monoclinic ZnNi4O5 (space group C2/m, monoclinic) by DFT (r2SCAN) → formation energy -1.23 eV per atom
CaNi4Sb2 (space group I4/mcm) by DFT (r2SCAN) → calculated band gap 0.00 eV
tetragonal Y4ZrRh5 (space group P4/mmm, tetragonal) by DFT (r2SCAN) → shear modulus 38 GPa, Young's modulus 103 GPa
orthorhombic Cu2CdSnTe2S2 (space group Fmm2, orthorhombic) by DFT (r2SCAN) → electron-phonon coupling λ with 0.05 holes per atom in r2SCAN 0.139, logarithmic mean energy of the phonons that couple with 0.05 holes per atom in r2SCAN 9.5 meV, superconducting temperature by anisotropic theory with 0.05 holes per atom in r2SCAN 0.0 K, superconducting temperature with 0.05 holes per atom in r2SCAN 0.0 K
monoclinic Y5CuTe4 (space group C2/m, monoclinic) by r2SCAN+rVV10 → bulk modulus 62 GPa
orthorhombic YGe2 (space group Cmmm, orthorhombic) by DFT (r2SCAN) → width of the hyperbolic range of photon energy 0.00 eV, chroma C* 5, lightness L* 80, redness a* 2, yellowness b* 5, least plasma energy over polarisations 2.93 eV
(110)-oriented half-Heusler TiPtSn surface by DFT (r2SCAN) → surface energy 1.85 J/m²
monoclinic HfSnO4 (space group P2/c, monoclinic) by r2SCAN+U → net magnetic moment 0.00 μB per atom
chalcopyrite ZnSnAs2 (space group I-42d) by rev-vdW-DF2 → volume 25.8 Å³ per atom [experiment: volume 25.04 Å³/atom (diffraction)]
CaPbTeO6 (space group P312) by DD-RSH-CAM with spin-orbit coupling → calculated excess of the least direct gap over the band gap by DD-RSH-CAM 0.18 eV
CdZn2Te3 (space group Imm2) by r2SCAN+rVV10 → formation energy -0.52 eV per atom
orthorhombic Dy2Se2S (space group Pnma, orthorhombic) by r2SCAN+rVV10 → formation energy -2.26 eV per atom
monoclinic AgZnGaTe3 (space group Cm, monoclinic) by hybrid DFT (HSE06) → calculated band gap 0.91 eV
hexagonal Sm(OH)3 by r2SCAN+rVV10 (remark: 4f moments left out) → net magnetic moment 0.00 μB per atom
orthorhombic Ca5Si2O8(SO4) (space group Pnma, orthorhombic) by DFT (r2SCAN) → density 2.99 g/cm³, energy above competing phases 2 meV/atom, cohesive energy 5.88 eV/atom [experiment: density 2.95 g/cm³ (silicocarnotite type, single crystal, measured density)]
tetragonal Sr2ZnSi2O7 (space group P-42_1m, tetragonal) by r2SCAN0 (remark: without LO-TO splitting) → highest zone-center phonon frequency 1041 cm⁻¹ [experiment: highest zone-centre phonon 1007 cm⁻¹ (powder, FT-IR absorption in KBr discs)]
Sc6GeS3 (space group C2/m), spin-orbit: if heavy by DFT (r2SCAN) → resistivity at 300 K of a square wire 8 nm wide in r2SCAN, with any correction for spin-orbit coupling 60.0 μΩ cm
(001)-oriented monoclinic La3Mg7Ir4 surface (space group C2/m, monoclinic) by DFT (r2SCAN) → surface energy 0.88 J/m²
rhombohedral NaInS2 (space group R-3m, rhombohedral) by DFT (r2SCAN) → lattice thermal conductivity in its best direction at 300 K by the Boltzmann equation in r2SCAN 3.37 W/(m K)
tetragonal SmCu4P2 (space group P4_2/mnm, tetragonal) by DFT (r2SCAN) → phonon-limited resistivity at 300 K along the best direction in r2SCAN, with any correction for spin-orbit coupling 19.26 μΩ cm
tetragonal Cd3ZnTe4 (space group I-42m, tetragonal) by r2SCAN+rVV10 → formation energy -0.52 eV per atom
rhombohedral In3AlO6 (space group R-3, rhombohedral), start: r²SCAN by G0W0 from r2SCAN → least direct gap by G0W0 from r2SCAN 3.97 eV, excess of the least direct gap over the band gap by G0W0 from r2SCAN 0.15 eV
chalcopyrite LiInTe2 (space group I-42d), temperature: 300, mass of: In, mass: 27.0 by Boltzmann equation in r2SCAN, with In's mass set to 27 → share of the lattice thermal conductivity that is tunnelling between modes at 300 K by the Boltzmann equation in r2SCAN, with one element's mass changed 2.03 %, share of the heat-carrying phonons' scattering that is by four-phonon collisions at 300 K by the Boltzmann equation in r2SCAN, with one element's mass changed 16.7 %, free path beyond which half of the heat is carried at 300 K by the Boltzmann equation in r2SCAN, with one element's mass changed 86.1 nm, lattice thermal conductivity along a at 300 K by the Boltzmann equation in r2SCAN, with one element's mass changed 4.44 W/(m K), lattice thermal conductivity along b at 300 K by the Boltzmann equation in r2SCAN, with one element's mass changed 4.44 W/(m K), lattice thermal conductivity along c at 300 K by the Boltzmann equation in r2SCAN, with one element's mass changed 6.08 W/(m K)
cubic Mg3ZnSe4 (space group P-43m, cubic) by the Bethe-Salpeter equation (on r2SCAN's bands) → binding energy of the lowest singlet exciton by the Bethe-Salpeter equation 0.128 eV, best-polarised oscillator strength of the first bright exciton 0.9 per nm³, total oscillator strength of the first bright exciton 0.86 per nm³, separation of the lowest singlet from the first that isn't dark 0.000 meV, height of the first bright exciton above the lowest singlet 0.000 meV